DFT results

Sc-Cu-Sn compound ScCuSn (F-43m) | SCAN (remark: doubtful: it includes the strain energy of another functional's geometry) | E_f: -0.68 eV per atom
PbGeSeTe (R3m) | PBEsol | bulk elastic modulus: 44 GPa
AlB2-type NbB2, at 2 GPa | PBEsol | V/N: 9.0 Å^3/atom
YB2 (yttrium boride) (P6/mmm), on the lattice of ScB2 | PBEsol | mean nearest-neighbor separation: 2.040 Å | mean bond length between the Y site and its 12 nearest neighbours: 2.508 Å
Co-Cu-Al compound CoCuAl2 (Fm-3m) | PBEsol | minimum optical phonon frequency ω_min at the Γ point (imaginary modes negative): 158.5 cm-1 | total EPC strength λ: 0.344 | mean free path of electrons at room temperature: 10.56 nm
w-BN (P63mc), +2% biaxial strain in the (10-10) plane, other dimensions held | PBEsol | minimum optical phonon frequency ω_min at the Γ point (imaginary modes negative): 463.1 cm-1
NbIr3 (Pm-3m) | PBEsol | lattice parameter along the a axis: 3.881 Å | ρ_calc: 19.01 g cm⁻³ | mean nearest-neighbor separation: 2.745 Å; vs measured: a = 3.893 Å (diffraction), density = 18.8 g/cm³ (L12)
Au-Ag-In compound AuAg2In (P3m1) | PET-OMat-S (machine-learned potential) (remark: doubtful: it relaxed to a cell whose proportions differ from the given one's by over 8%) | bulk elastic modulus: 67 GPa